Computed values

Formula  Space group  Method  Result  lab value
kesterite Cu2ZnGeS4  -  r²SCAN shifted to the HSE06 gap  refractive index at 589 nm (across c) 3.11; refractive index at 589 nm (along c) 3.04  refractive index 2.65 (at 886 nm, variable-angle spectroscopic ellipsometry)
RuMo2S4  P-1  r²SCAN shifted to the HSE06 gap  refractive index at 589 nm (nearly perpendicular to the ab plane) 3.77; refractive index at 589 nm (at 35° from a) 4.84; refractive index at 589 nm (at 40° from b) 4.97  -